{"compound": "Al4SiC4", "space_group": "P63mc", "system": "-1% uniaxial strain along [0001]", "method": "SevenNet-l3i5 (machine-learned potential)", "cell volume per atom [Å^3/atom]": 11.4, "measured": "unstrained Al4SiC4 (P63mc): volume 11.20 Å³/atom (298 K, diffraction)"}
{"compound": "CoRh8", "space_group": "I4/mmm", "method": "DFT (PBEsol)", "remark": "doubtful: the run may have ended in a false, metastable or unconverged electronic or spin state", "cell volume per atom [Å^3/atom]": 13.2}
{"compound": "Mo2Sn3SSe9", "space_group": "P3m1", "method": "r2SCAN+rVV10", "cell volume per atom [Å^3/atom]": 23.6}
{"compound": "FeSc6Se2", "space_group": "P-62m", "method": "SevenNet-0 (machine-learned potential)", "cell volume per atom [Å^3/atom]": 19.7}
{"compound": "In2AuCuPd6", "space_group": "P-1", "system": "ε_biax = -0.8% in the (001) plane", "method": "DFT (PBEsol)", "cell volume per atom [Å^3/atom]": 15.3}
{"compound": "gamma-molybdenum monocarbide", "space_group": "P-6m2", "system": "uniaxially strained by +2% along [1-100]", "method": "DFT (r2SCAN)", "cell volume per atom [Å^3/atom]": 10.5}
{"compound": "Ni2CuAl", "space_group": "P4/mmm", "method": "DFT (PBEsol)", "cell volume per atom [Å^3/atom]": 11.1}
{"compound": "Sn6CuAu3Ni2", "space_group": "P-31c", "system": "P = 4 GPa", "method": "DFT (PBEsol)", "cell volume per atom [Å^3/atom]": 18.8}